r2SCAN+D3(BJ) run on Ta3VN4 (space group P-6m2), (11-20) surface, 7.2 Å film (remark: doubtful) finished: highest spin magnetic moment among all atomic sites = 1.218 Bohr magnetons
HISS run on monoclinic Hf2VSnS8 (space group P2/m) finished: highest spin magnetic moment among all atomic sites = 1.091 Bohr magnetons
LDA run on GeCu2O4 (space group C2/c) finished: highest spin magnetic moment among all atomic sites = 0.079 Bohr magnetons; vs experiment: GeCu2O4 (I41/amd): ordered moment 0.89 μB (for Cu, roughly, at 2 K, by neutron diffraction, on a powder)
r2SCAN run on rhombohedral NaCeSe2 (space group R-3m) finished: highest spin magnetic moment among all atomic sites = 0.991 Bohr magnetons